crystal, symmetry, case, functional, remark, result, lab value
CoRhLa6, No. 148, -, DFT (PBEsol), -, lowest ω_opt(Γ) (< 0 if imaginary) 36.68 cm^-1, -
Ni4Ti2ZrSi4, No. 71, -, r2SCAN meta-GGA, -, electronic density of states near the Fermi level (within about 0.4 eV) 0.476 states/eV per atom; alloy formation enthalpy from the Immm parent compounds Ti3Ni4Si4 and Zr3Ni4Si4 -23.05 meV/atom, -
ZnLiNaTe2, No. 156, -, r2SCAN+SOC, -, calculated smallest valence-to-conduction band gap at the same k-point 1.146 eV, -
RhTaZr2, No. 123, -, r2SCAN meta-GGA, -, volume per atom 18.9 Å³ per atom, -
GaI2, C2, -, HSE06 hybrid DFT, -, volume per atom 46.3 Å³ per atom, GaI2 (R3c): volume = 39.97 Å³/atom (diffraction)
NiLaGeN, No. 129, -, r2SCAN meta-GGA, -, volume per atom 16.0 Å³ per atom, -
La2YLuO6, P21/c, -, DFT (PBEsol), -, static relative permittivity 37.8, -
W7TiO16, No. 1, -, DFT (PBEsol), doubtful: the cell and its end members may not have kept one structure, alloy formation enthalpy from the P21/c parent compounds TiO2 and WO2 6.661 meV/atom, -
Ni13V2, No. 2, -, r2SCAN meta-GGA, -, electronic density of states near the Fermi level (within about 0.4 eV) 1.259 states/eV per atom, -
Al3Ga5PAs7, No. 1, "substitutional bismuth impurity at the arsenic site (site 6 of 7), 1 out of 14", HSE06 hybrid DFT, doubtful: it includes the strain energy of another functional's geometry, substitution energy 1.61 eV, -
zincblende CdSe, No. 216, -, r2SCAN meta-GGA, -, a 6.138 Å; calculated density 5.498 g/cc; mean NN distance 2.658 Å; avg. distance from Se to its 4 NNs 2.658 Å, "a = 6.077 Å (zinc blende), density = 5.67 g/cm³ (zincblende)"
Nb2S(100) slab, No. 12, thickness t = 20.4 Å, r2SCAN+SOC, -, electronic density of states near the Fermi level (within about 0.2 eV) 0.531 states/eV per atom, -